First-principles data

When GeO₂ (P4₁2₁2, No. 92) (external pressure of 4 GPa) is calculated with optB86b-vdW, the V/N is 12.4 Å^3/atom. Experiment gives GeO2 (P42/mnm) at ambient pressure a volume of 9.20 Å³/atom (diffraction).
When cubic SrVO₃ (Pm3̄m, No. 221) is calculated with PET-OMat-S (machine-learned potential), the V/N is 12.0 Å^3/atom. When SrVO3 (Pm-3m) is measured, the volume is 11.32 Å³/atom (diffraction).
When ZrSiC₂ (P6₃mc, No. 186) is calculated with PBE, the V/N is 13.4 Å^3/atom.
We ran PBE on TiSiC₂ (P4̄m2, No. 115) and found that its V/N is 11.9 Å^3/atom.
We ran PET-OMAD-S (machine-learned potential) on NbZrSi₂O₈ (I4̄m2, No. 119) and found that its V/N is 10.7 Å^3/atom.
We ran PBEsol on ScInN2 (R-3m) (-2.25% uniaxial strain along [0001]) and found that its V/N is 11.7 Å^3/atom.
We ran LDA on MnNi₂Si (Fm3̄m, No. 225) and found that its V/N is 10.8 Å^3/atom.
We ran PET-OMAD-S+D3(BJ) (machine-learned potential) on Mo4S7Se (Pm) and found that its V/N is 16.6 Å^3/atom.
We ran CHGNet 0.3.0 (machine-learned potential) on MgS (P63mc) and found that its V/N is 23.1 Å^3/atom. As measured, MgS (Fm-3m) has a volume of 17.61 Å³/atom (diffraction).
We ran PBEsol on ordered Ta₀.₆Nb₀.₄C (R3̄m, No. 166) (under biaxial strain of -0.5% in the (0001) plane) and found that its V/N is 10.9 Å^3/atom.
We ran WC on ZrTi₂N₃ (Immm, No. 71) and found that its V/N is 10.3 Å^3/atom.
When ZrP₂ (Pnma, No. 62) is calculated with r²SCAN, the V/N is 16.8 Å^3/atom. As measured, it has a volume of 16.69 Å³/atom (diffraction).
We ran MACE-MPA-0 (machine-learned potential) on Na₂CdSnTe₄ (I4̄2m, No. 121) and found that its V/N is 32.3 Å^3/atom.
When LiZn (R3̄m, No. 166) (external pressure of 3 GPa) is calculated with AM05, the V/N is 13.1 Å^3/atom. Experimentally, LiZn (Fd-3m) at ambient pressure has a volume of 15.14 Å³/atom (diffraction).
When PtNiGe₂ (Pmc2₁, No. 26) is calculated with PBEsol, the V/N is 15.0 Å^3/atom.
When HfTi₂Ta₃N₆ (Pmm2, No. 25) (uniaxial strain ∥ [001]: -0.75%) is calculated with PBE, the V/N is 10.6 Å^3/atom.
When HfZrN2O (Cm) (+3% biaxial strain in the (010) plane) is calculated with r²SCAN, the V/N is 12.5 Å^3/atom.
We ran rSCAN on Nb6AlSb (Pm-3) and found that its V/N is 18.1 Å^3/atom.
When Cs₂AgBiBr₆ (P4/mmm, No. 123) (ordered P4/mmm structure with 67% unlike-atom pairs) is calculated with SevenNet-0+D3(BJ) (machine-learned potential), the V/N is 36.3 Å^3/atom.
We ran r2SCAN+rVV10 on In3GaSe3S (P3m1) (+1.5% biaxial strain in the (0001) plane) and found that its V/N is 27.9 Å^3/atom.
When LiSbBr₄ (R3̄m, No. 166) is calculated with vdW-DF-C09, the V/N is 26.5 Å^3/atom.
We ran Tersoff (force field) on ordered Si₀.₁₂₅Ge₀.₈₇₅ (P4̄3m, No. 215) (under biaxial strain of +1.6% in the (111) plane) and found that its V/N is 22.9 Å^3/atom.
We ran optB88-vdW on HfSiC2 (P63mc) (P3m1 order with 50% unlike pairs) and found that its V/N is 13.1 Å^3/atom.
We ran PBEsol on Ta3Nb3Pb2 (Pmm2) and found that its V/N is 18.7 Å^3/atom.
When glaserite-type K₃NaSe₂O₈ (P3̄m1, No. 164) (uniaxial strain ∥ [11̄00]: +3%) is calculated with r²SCAN, the V/N is 16.1 Å^3/atom. When unstrained K3NaSe2O8 (P-3m1) is measured, the volume is 16.29 Å³/atom (diffraction).
When SnSO₄ (Pnma, No. 62) is calculated with rVV10, the V/N is 13.8 Å^3/atom. Experiment gives it a volume of 13.87 Å³/atom (diffraction).
When ZrVS₄ (Pc, No. 7) (spin-unpolarized) is calculated with PBEsol, the V/N is 17.2 Å^3/atom.
When SiO2 (I41/amd) is calculated with BKS (force field), the V/N is 8.2 Å^3/atom. When SiO2 (P3121) is measured, the volume is 12.58 Å³/atom (diffraction).
When 1T-TiSe₂ (under biaxial strain of -0.8% in the (0001) plane) is calculated with rev-vdW-DF2, the V/N is 21.2 Å^3/atom. When unstrained TiSe2 (P-3m1) is measured, the volume is 21.60 Å³/atom (diffraction).
We ran PBEsol on HfZrTi₂N₄ (Pmmm, No. 47) (under biaxial strain of +0.8% in the (010) plane) and found that its V/N is 10.8 Å^3/atom.
We ran SevenNet-0 (machine-learned potential) on BaSrTiNbO₆ (F4̄3m, No. 216) and found that its V/N is 13.4 Å^3/atom.
When AsSbSTe2 (R3m) is calculated with optB88-vdW, the V/N is 29.2 Å^3/atom.